First-principles data

pseudocubic CdIn2Se4, uniaxial [100] strain of -2.4% by CHGNet 0.3.0 (machine-learned potential) -> average volume per atom 31.3 Å^3/atom
rock-salt HfN by revTPSS -> average volume per atom 11.5 Å^3/atom [measured: volume = 11.53 Å³/atom (diffraction)]
WMo3 (P2/m), uniaxial [100] strain of +1.5% by PBE -> average volume per atom 16.0 Å^3/atom
Ta2TiMoS8 (Pmm2), +0.5% biaxial strain in the (010) plane by r2SCAN+D3(BJ) -> average volume per atom 19.2 Å^3/atom
TaSi4C5 (R3m) by GFN1-xTB (tight binding) -> average volume per atom 11.8 Å^3/atom
Hf6CN5 (P-3m1) by WC -> average volume per atom 11.6 Å^3/atom
Hf3VAlSi3 (Pm) by PET-OMat-S (machine-learned potential) -> average volume per atom 16.7 Å^3/atom
paraelectric LiNbO3, -3% (0001) biaxial strain by PET-OMat-S (machine-learned potential) -> average volume per atom 10.7 Å^3/atom [measured: unstrained LiNbO3 (R-3c): volume = 10.29 Å³/atom (diffraction)]
InGaAl6N8 (C2/m) by MACE-MPA-0 (machine-learned potential) -> average volume per atom 9.3 Å^3/atom
BiSbTe3 (Pmc2_1), +0.8% (001) biaxial strain by PET-OMAD-S+D3(BJ) (machine-learned potential) -> average volume per atom 30.3 Å^3/atom
ZrN (P6_3/mmc) by PBE -> average volume per atom 12.6 Å^3/atom [measured: ZrN (Fm-3m): volume = 11.99 Å³/atom (diffraction)]
Mn2Ni4InSb (R-3m), +1% biaxial strain in the (0001) plane by PET-OMat-S (machine-learned potential) -> average volume per atom 14.0 Å^3/atom
RuCo2NiSi8 (R3m), at 7.5 gigapascals by r²SCAN -> average volume per atom 12.7 Å^3/atom
Zn2SSe (P3m1) by PET-OMat-S (machine-learned potential) -> average volume per atom 21.9 Å^3/atom
ZnSiAsSb (R3m), -1% biaxial strain in the (0001) plane by PBE -> average volume per atom 25.3 Å^3/atom
α-NaCoO2 by PBE+U -> average volume per atom 9.7 Å^3/atom
Bi2RuAlO6 (P4/mmm) by PBE -> average volume per atom 11.8 Å^3/atom
In3AlP3As (Aem2), uniaxial [010] strain of +1% by SevenNet-0 (machine-learned potential) -> average volume per atom 25.6 Å^3/atom
RbCeOSe (Pmm2) by SevenNet-l3i5 (machine-learned potential) -> average volume per atom 33.3 Å^3/atom
Ca2AlNbO6 (P4/mmm) by MACE-MPA-0 (machine-learned potential) -> average volume per atom 12.0 Å^3/atom
CoAl3 (Pm-3m), uniaxial [111] strain of +1.2% by SevenNet-l3i5 (machine-learned potential) -> average volume per atom 13.6 Å^3/atom
ZnIn2P2I2 (R3m) by LDA -> average volume per atom 28.7 Å^3/atom
GaBN2 (P3m1) by PBEsol -> average volume per atom 8.6 Å^3/atom
CaHgFeF6 (P-31c) by PBE+U -> average volume per atom 15.6 Å^3/atom